First-principles data

Task: estimate the MS2 result for a (1 1 0)-oriented surface of TaNbWC₃ (I4mm, no. 107) (slab thickness = 4.4 Å).
Answer: work function φ 3.61 eV

Q: What does SevenNet-0+D3(BJ) (machine-learned potential) give for a (1 0 0)-oriented surface of Hg₂ZnSeTe₂ (I4̄m2, no. 119) (slab thickness = 4.5 Å)?
A: The specific surface energy is 0.25 J/m^2.

Task: estimate the PBEsol result for La5Sn3Cl (P63/mcm).
Answer: theoretical band-gap energy 0.00 eV

Q: What does LDA give for Ta₂NbC₃ (Immm, no. 71) (remark: doubtful: it includes the strain energy of another functional's geometry)?
A: The ΔEf is -0.70 eV/atom.

Task: estimate the MACE-MPA-0 (machine-learned potential) result for the neutral V_O defect in rhombohedral barium metatitanate (pure-element reservoirs, 35-atom supercell).
Answer: formation energy E_f 4.80 eV

Task: estimate the rSCAN result for RuSeTe (Pmn21).
Answer: me* 0.78 mₑ

Q: What does PBE give for the (001) surface of CrB-type VB (Cmcm) (5.9 Å film)?
A: The DOS near EF (about ±0.2 eV) is 0.501 states/eV per atom.

Task: estimate the WC result for the (10-10) surface of C14 SrMg2 (P63/mmc) (11.1 Å film) (remark: doubtful: it includes the strain energy of another functional's geometry).
Answer: specific surface energy 0.61 J/m^2

Q: What does PBE+D3 give for a neutral Si interstitial in SiO2 (C2) (24-atom cell, O-rich) (remark: doubtful: it includes the strain energy of another functional's geometry)?
A: The formation energy E_f is 11.36 eV.

Q: What does PBE give for the (11-20) surface of CdZnTe2 (P3m1) (4.5 Å film)?
A: The specific surface energy is 0.14 J/m^2.

Q: What does PBE give for the Pb_Al defect in ordered Ga₀.₅Al₀.₅B₂N₃ (Cm, no. 8) (1/6 substitution)?
A: The substitution energy E_sub is 9.94 eV.

Task: estimate the PBE result for the (101) surface of θ-Al2Cu (I4/mcm) (3.7 Å film).
Answer: work function φ 4.45 eV

Task: estimate the PBE result for the neutral V_B defect in w-boron nitride (P6₃mc, no. 186) (N-rich limit, 48-atom supercell).
Answer: formation energy E_f 5.44 eV

Task: estimate the MACE-MPA-0 (machine-learned potential) result for GaSbTe₃ (R3m, no. 160) (remark: doubtful: it includes the strain energy of another functional's geometry).
Answer: ΔEf -0.18 eV/atom

Task: estimate the SevenNet-l3i5 (machine-learned potential) result for a neutral H interstitial in IrO2 (P42/mnm) (under +0.75% of biaxial strain in the (001) plane, 24-atom cell, O-rich).
Answer: formation energy E_f -0.08 eV

Q: What does PBEsol give for ordered SrHf₀.₅Zr₀.₅O₃ (P4/mcc, no. 124)?
A: The ΔEf is -3.46 eV/atom.

Task: estimate the PBE+D3(BJ) result for an ultrathin sheet of Ta₂WS₆ (Cm, no. 8) (2-layer slab).
Answer: work function φ 5.94 eV

Task: estimate the optB88-vdW result for an ultrathin sheet of Ca₂FeO₃Cl (P4/nmm, no. 129) (layer count 1).
Answer: DOS near EF (about ±0.2 eV) 0.378 states/eV per atom, spin polarization P close to the Fermi level -71.47 % and largest local magnetic moment (spin contribution) 3.446 μ_B

Task: estimate the PBE+D3(BJ) result for an ultrathin sheet of HfSSe (P3m1, no. 156) (2-layer slab).
Answer: average nearest-neighbor distance 2.582 angstrom, thickness d from the bottommost to the topmost atom 8.988 angstrom and average layer spacing d_avg 5.953 angstrom

Task: estimate the PBEsol result for spinel magnesium indate (Fd3̄m, no. 227).
Answer: me* 0.25 mₑ

Task: estimate the HSE06@PBE result for a neutral Se-on-S antisite in Al4Te2SeS (P3m1) (32-atom cell).
Answer: theoretical widest band gap in the vicinity of the Fermi level 1.443 eV and theoretical electronic gap between occupied and empty levels 1.443 eV

When LaAlO3 (perovskite, R-3c) is measured, the static permittivity is 23.
Q: What does PBEsol give for LaAlO3 (C2/m)?
A: The static dielectric constant is 11.9.

Task: estimate the LDA result for BiSbSe₃ (R3m, no. 160).
Answer: mean atomic volume 26.3 Å³/atom

Task: estimate the vdW-DF result for BaPt₅ (P6/mmm, no. 191) (remark: doubtful: the average over energy may be far from the value at the Fermi level itself, and can even change the other way).
Answer: DOS near EF (about ±0.4 eV) 0.736 states/eV per atom

When bulk BeO (wurtzite, P63mc) is measured, the band gap is 10.6 eV.
Q: What does PBE give for the (10-10) surface of wurtzite BeO (P63mc) (14.0 Å film) (remark: doubtful)?
A: The theoretical lowest direct bandgap is 6.643 eV.

Task: estimate the HSE06@PBE result for a (0 1 0)-oriented surface of In₂GaP₃ (Imm2, no. 44) (slab thickness = 6.1 Å).
Answer: theoretical band-gap energy 1.26 eV

Q: What does PBE+D3(BJ) give for the (001) surface of CaCl2-type CaBr2 (Pnnm) (6.5 Å film)?
A: The VBM depth below vacuum is 6.04 eV.

Task: estimate the HSE06 result for a (110) thin film of barium yttrium niobate (thickness: approx. 9 Å).
Answer: VBM depth below vacuum 6.25 eV

Task: estimate the PBE result for a (112̄0)-oriented surface of RbLaO₂ (R3̄m, no. 166) (slab thickness = 5.6 Å).
Answer: specific surface energy 0.83 J/m^2

Q: What does PBEsol give for the (001) surface of Co2CuAl (C2/c) (4.1 Å film)?
A: The average nearest-neighbor distance is 2.396 angstrom, the slab thickness d between the centres of the outermost atoms is 2.447 angstrom and the shortest nearest-neighbor distance is 2.299 angstrom.

Q: What does PBEsol give for NbVSn2O8 (Immm)?
A: The mean atomic volume is 11.6 Å³/atom.

Task: estimate the PBEsol result for InVC₂ (P3m1, no. 156).
Answer: a 3.414 angstrom and unit-cell edge length c 5.444 angstrom